DFT results

| Formula | Space group | Case | Theory | Remark | Result | observed |
|---|---|---|---|---|---|---|
| rock-salt tantalum carbide | Fm-3m, no. 225 | - | PBE | - | elastic constant C<sub>44</sub> 175.9 GPa; ν<sub>VRH</sub> 0.226; polycrystalline P-wave velocity 6.579 km/s; polycrystalline transverse sound velocity 3.914 km/s; θ<sub>D</sub> from elastic constants 576.0 K | C44 = 190 GPa (B1, single crystal, neutron data), Poisson's ratio = 0.24 (face centered cubic), Debye temperature = 572 K (NaCl type, from elastic constants) |
| NbGeO<sub>4</sub> | Cmmm, no. 65 | - | PBE | - | θ<sub>D</sub> from elastic constants 671.1 K | - |
| Co<sub>2</sub>RhTa | P4/mmm, no. 123 | (100) in-plane biaxial strain of -0.75% | PBEsol | - | volume per atom 12.4 Å³/atom | - |
| gaspéite (nickel carbonate) | - | - | PBE+U | not the ground state | volume per atom 9.3 Å³/atom | volume = 9.05 Å³/atom (diffraction) |
| TaY<sub>3</sub>O<sub>7</sub> | C222<sub>1</sub>, no. 20 | - | optB88-vdW | - | average electron effective mass 1.15 mₑ | - |
| VYO<sub>3</sub> | Imma, no. 74 | +2% [010] uniaxial strain | PBEsol | - | unit cell dimension a 5.343 Å; lattice parameter b 7.836 Å; lattice parameter c 5.325 Å; density ρ 5.597 g/cc; ⟨d<sub>NN</sub>⟩ 2.022 Å; shortest O–X distance (X in the first shell) 1.955 Å | - |
| magnesium telluride | F-43m, no. 216 | - | r2SCAN+D4 | - | calculated lowest direct band-gap energy E<sub>dir</sub> 3.155 eV | band gap = 3.5 eV (quoted in the Experimental column of Table 1) |
| Be | P63/mmc | - | r2SCAN | - | volume per atom 7.9 Å³/atom | volume = 8.11 Å³/atom (diffraction) |
| NbTaO<sub>5</sub> | P2/m, no. 10 | (100) in-plane biaxial strain of +0.5% | SevenNet-0 (machine-learned potential) | - | E<sub>strained</sub> − E<sub>unstrained</sub> 0.558 meV per atom; mean biaxial stress (tension positive) 1.368 GPa | - |
| sphalerite-type cadmium selenide | - | -1.5% [001] uniaxial strain | vdW-DF-C09 | - | E<sub>strained</sub> − E<sub>unstrained</sub> 0.252 meV per atom; uniaxial stress (tension positive) -0.303 GPa | - |
| GeSi<sub>3</sub>C<sub>3</sub>Sn | P3m1, no. 156 | -1.6% [11-20] uniaxial strain | PBE | - | unit cell dimension a 3.400 Å; lattice parameter c 11.44 Å; density ρ 4.566 g/cc; ⟨d<sub>NN</sub>⟩ 1.966 Å; shortest Sn–X distance (X in the first shell) 2.124 Å; longest Sn–neighbour distance in the first coordination sphere 2.129 Å | - |
| Pd<sub>2</sub>SrAs<sub>2</sub> | I4/mmm, no. 139 | - | PET-OMAD-S (machine-learned potential) | - | volume per atom 19.5 Å³/atom | - |
| ordered LiTa<sub>0.5</sub>Nb<sub>0.5</sub>O<sub>3</sub> | R3, no. 146 | -1% [0001] uniaxial strain | HSE06@PBE | - | calculated energy gap 5.48 eV | - |
| barium tellurate | F-43m, no. 216 | - | PBEsol | - | volume per atom 20.9 Å³/atom | BaTeO4 (P21/c): volume = 16.71 Å³/atom (295 K, diffraction) |
| SbGe<sub>2</sub>BiSe<sub>5</sub> | P3m1, no. 156 | - | rev-vdW-DF2 | - | volume per atom 25.9 Å³/atom | - |
| Zr2AgC | P63/mmc | +1% biaxial strain in the (0001) plane | SCAN | - | mean density of states in a window of roughly ±0.2 eV centred on E<sub>F</sub> 0.836 states/eV per atom | - |